Calculated properties

Q: What does r2SCAN meta-GGA give for orthorhombic Cu2Lu3MgRh3 (Amm2, No. 38) (biaxial ε∥ = +0.8%, (001) plane)?
A: The volume is 18.0 Å³ per atom.

Task: estimate the PET-OMAD-S (machine-learned potential) result for Ni3Ti-type Pt3Ti (biaxial ε∥ = -2%, (0001) plane).
Answer: volume 14.4 Å³ per atom
Experimentally, unstrained Pt3Ti (P-3m1) has a volume of 14.61 Å³/atom (diffraction).

Q: What does DFT (PBEsol) give for GaVO4 (P1)?
A: The volume is 11.8 Å³ per atom.

Q: What does DFT (PBEsol) give for trigonal C4HfSi2Ta (P3m1, No. 156)?
A: The volume is 12.5 Å³ per atom.

Q: What does r2SCAN meta-GGA give for hexagonal Ag3Pt (P63/mmc, No. 194) (initial symmetry P63/mmc)?
A: The volume is 18.3 Å³ per atom.

Q: What does DFT (PBEsol) give for Cu2Zn3Ga3 (R32)?
A: The volume is 14.2 Å³ per atom.

Q: What does SG4 give for orthorhombic Ir3La4Zn (Pmm2, No. 25) (uniaxial strain ε = +1.5% along [100])?
A: The volume is 23.8 Å³ per atom.

Q: What does SevenNet-l3i5 (machine-learned potential) give for Pb2V3O8 (C2/m)?
A: The volume is 14.1 Å³ per atom.